crystal; symmetry; case; theory; remark; static dielectric constant; lab value
BeZn₄S₃Se₂; R3m; -; PBEsol; -; 9.3; -
Ba₂LuO₃F; P4/nmm; -; r2SCAN; -; 26.9; -
KYS₂; R3̄m; under biaxial strain of +1% in the (112̄0) plane; r²SCAN+D3(BJ)-ATM; -; 10.9; -
Na2LaTlI6; R3; at 3 GPa; r2SCAN; -; 7.6; -
MgHfF6; C2/m; on the lattice of MgTiF6; PBEsol; -; 5.8; -
ordered Ba₀.₂₅Sr₀.₅Ca₀.₂₅Se; Cmmm; under biaxial strain of +1.5% in the (010) plane; PBEsol; -; 12.9; -
ScVO₄; P2/c; -; PBEsol; doubtful: two programs disagree under PBEsol; 42.6; -
zircon-type YVO₄; -; -; r²SCAN+D3(BJ)-ATM; -; 11.0; static permittivity = 11.03 (polycrystal, microwave TE01δ resonator)
LiZn2AlSe4; I-42m; -; PBEsol; -; 8.9; -
Zr₂Pt₂GaSb; I4̄2d; +2.4% strain along the [110] axis, no transverse cell relaxation; r2SCAN; doubtful; 20.9; -
Na₃SbS₂Se₂; Fmm2; -; PBEsol; doubtful; 12.8; -
Li₂ZnBr₃Cl; Cm; -; r2SCAN; -; 4.9; -
ordered KMg₀.₅Zn₀.₅AuSe₂; C222; -; PBEsol; -; 14.0; -
double perovskite Ba₂LuSbO₆; -; -; r2SCAN; -; 20.3; -
ordered Cd₀.₆Zn₀.₄S₀.₂Se₀.₈; R3m; -; PBEsol; doubtful; 11.0; -
Ra₃BaO₄; Cmmm; cell parameters taken from Ra₃SrO₄; r2SCAN; -; 64.8; -
RbCa2TaO5; Immm; -; r2SCAN; -; 21.5; -
CuAlS₂; R3̄m; -; r2SCAN; -; 9.3; CuAlS2 (I-42d): static permittivity = 7
CuMgZnAlS₄; I4̄; -; r2SCAN; -; 7.6; -
CsZnAs; C2/m; at a pressure of 2 GPa; PBEsol; doubtful; 11.5; -
Ba₂SrH₃O₃Br₃; R3; -; r2SCAN; -; 8.8; -
NaKPdC₂; P3m1; -; PBEsol; doubtful; 12.6; -
NbRhSi; F-43m; -; PBEsol; doubtful; 31.3; -
Li₂AcAlTe₂SeS; Cm; -; PBEsol; -; 16.2; -